Computed values

| crystal | space group | system | theory | atomic volume [A^3/atom] | measured |
|---|---|---|---|---|---|
| PtCo3GeSi3 | R3 | under biaxial strain of +1.5% in the (11-20) plane | PET-OMat-S (machine-learned potential) | 12 | - |
| Sn2ZnNa6 | C2/m | under biaxial strain of -2.4% in the (010) plane | PET-OMat-S (machine-learned potential) | 28 | unstrained Sn2ZnNa6 (C2/m): volume = 28.26 Å³/atom (293 K, diffraction) |
| AlIn2P2As | I-4m2 | - | GFN1-xTB (tight binding) | 25 | - |
| ilmenite-type NaNbO3 | R-3 | - | GGA-PBEsol | 13 | volume = 12.83 Å³/atom (diffraction) |
| Sb2TiAlO6 | Pmm2 | - | rev-vdW-DF2 | 12 | - |
| rock-salt GeC | Fm-3m | - | r2SCAN+rVV10 | 10 | - |
| CdSbS2Br | C2/m | -3% strain applied along the [100] axis | r²SCAN | 25 | unstrained CdSbS2Br (C2/m): volume = 24.56 Å³/atom (293 K, diffraction) |
| ordered Ta0.5Nb0.5TiO4 | Pmmm | - | PET-OMat-S (machine-learned potential) | 11 | - |